Simulation summary

* iridium (Im-3m): revTPSS (remark: doubtful) magnetic moment per atom 0.00 μB per atom
* pyrophanite (MnTiO3) (R-3): PBE largest local spin magnetic moment μ_spin 4.306 μ_B; vs experiment: ordered moment 4.55 μB (powder, for Mn, 4.2 K, neutron diffraction)
* Hf3N8Nb5 (Fmm2): PBE (remark: doubtful: it includes the strain energy of another functional's geometry) enthalpy of formation -1.52 eV/atom
* rutile vanadium dioxide (P42/mnm), -2% biaxial strain in the (001) plane: PBEsol mean density of states in a window of roughly ±0.2 eV centred on EF 0.506 states/eV per atom, degree of spin polarisation around EF 91.86 %, largest local spin magnetic moment μ_spin 1.025 μ_B, mean in-plane stress (negative in compression) -9.485 GPa